DFT results

When Mg6RuS6O2 in I4/mmm is calculated with TM, the average volume per atom is 16.5 A^3/atom.
We ran SevenNet-l3i5 (machine-learned potential) on RbKBa2Sb2 in P-6m2 and found that its average volume per atom is 40.7 A^3/atom.
We ran DFT (PBEsol) on La2P in I4/mmm and found that its average volume per atom is 26.0 A^3/atom.
When VO in P4/nmm is calculated with OFR2, the average volume per atom is 8.7 A^3/atom. In the lab, VO (Fm-3m) shows a volume of 8.74 Å³/atom (diffraction).